At the MS1 level, A15 V3Si (Pm-3n) shows a volume of 12.9 Å³ per atom. As measured, it has a volume of 13.03 Å³/atom (diffraction). At the r2SCAN level, Ca₁₀N₄Se₃S (P1) shows a mean electron effective mass of 0.35 electron masses. According to PET-MAD-S 1.6 (machine-learned potential), the (11-20) surface of Pb5Se2Te3 (R-3m) (8.9 Å film) has a surface energy of 0.27 J/m². According to OFR2, A15 V₃Ir has a density of states within about 0.4 eV of the Fermi level of 0.784 states/eV per atom.